First-principles data

2H-TaTe2 was studied in optB86b-vdW, where its ΔHf equals -0.32 eV atom⁻¹.
Within HSE06 hybrid DFT, KFePdF6 in Pmma is found to have a calculated electronic band gap of 2.96 eV.
Within r2SCAN0, Cs2ThCl6 in P-3m1 is found to have a cell volume per atom of 34.2 Å³/atom. Experiment gives it a volume of 33.68 Å³/atom (diffraction).
KNaEuTaO5 in P4/nmm was studied in the free ion's multiplets, where its free-ion μ_eff of the f ion at room temperature equals 3.1 μB.
Within r2SCAN meta-GGA, SrIn4 in C2/m is found to have a cell volume per atom of 28.5 Å³/atom.
Within r2SCAN+U, Mo2BrF5 in I41md is found to have a max. atomic moment of 1.73 μB, a magnetization of 0.00 T and an energetic preference for ferromagnetism over the lowest-lying alternative ordering of -23 meV per magnetic atom.
Sr2Mn2SbAs3 in Pmn21 was studied in r2SCAN+rVV10, where its cell volume per atom equals 24.1 Å³/atom.
Within HSE06 hybrid DFT, CaY2HfO6 in Cmm2 is found to have a ΔHf of -3.29 eV atom⁻¹.
Within r2SCAN meta-GGA, Cs2Mn3Te4 in Ibam is found to have a theoretical density of 4.82 g/cm^3, a decomposition energy (negative if stable) of -81 meV per atom and a cohesive energy of 3.21 eV atom⁻¹.
Within r2SCAN+rVV10, NaBO2 in P21 is found to have a ΔHf of -2.42 eV atom⁻¹. In experiments on NaBO2 (R-3c), the formation enthalpy is -977 kJ/mol (298 K).
MnWO4 in I41/a was studied in r2SCAN+U, where its cell volume per atom equals 11.6 Å³/atom. When MnWO4 (P2/c) is measured, the volume is 11.58 Å³/atom (diffraction).
KBe2F5 in P31m was studied in r2SCAN meta-GGA, where its theoretical density equals 2.56 g/cm^3, its decomposition energy (negative if stable) equals 21 meV per atom and its cohesive energy equals 5.01 eV atom⁻¹.
PdOsCl7 in P42/mmc was studied in r2SCAN meta-GGA, where its theoretical density equals 3.66 g/cm^3, its decomposition energy (negative if stable) equals 56 meV per atom, its cohesive energy equals 2.95 eV atom⁻¹ and its DOS(EF) equals 0.41 per eV per atom.
Within r2SCAN meta-GGA, CoFeN in P4mm is found to have a ΔHf of 0.05 eV atom⁻¹.
T-La2CuO4 in I4/mmm (u: 9.0, kelvin: 600) was studied in PBEsol+DMFT at 600 K with U = 9 eV, paramagnetic, where its largest long-lived local moment along one axis in paramagnetic DMFT equals 0.8 μB and its largest instantaneous local magnetic moment along one axis from DMFT equals 0.91 μB.
Within r2SCAN meta-GGA, Y2MgO2Br4 in P21/m is found to have a G of 20 GPa and an elastic modulus of 48 GPa.
BiOF in Cccm was studied in HSE06 hybrid DFT, where its ΔHf equals -1.61 eV atom⁻¹.
LiAgFeF6 in C2 was studied in r2SCAN+U, where its energetic preference for ferromagnetism over the lowest-lying alternative ordering equals -4 meV per magnetic atom.
BiOs2O6 in P-31m was studied in the learned potential PET-MAD, at its own relaxed structure and not DFT's, where its MLIP-relaxed volume equals 12.78 Å³/atom, its formation energy of the structure optimised solely with a machine-learnt potential equals -1.052 eV atom⁻¹ and its MLIP E_hull (MLIP-relaxed structure) equals 158 meV per atom.
Within r2SCANh, Ra2LaTaO6 in C2/m is found to have a cell volume per atom of 16.7 Å³/atom.
Within DFT (PBE), alpha-KNO3 in Pnma is found to have a theoretical density of 1.97 g/cm^3. Experimentally, it has a density of 2.105 g/cm³.
In3VF6 in P1 was studied in r2SCAN+U, where its cell volume per atom equals 18.0 Å³/atom.
Mg3Mn2Zn3 in Pn-3m was studied in r2SCAN meta-GGA, where its magnetization M equals 0.96 μ_B/atom.
RePt8Pb in P4/m was studied in DFT (PBE), where its magnetization M equals 0.00 μ_B/atom.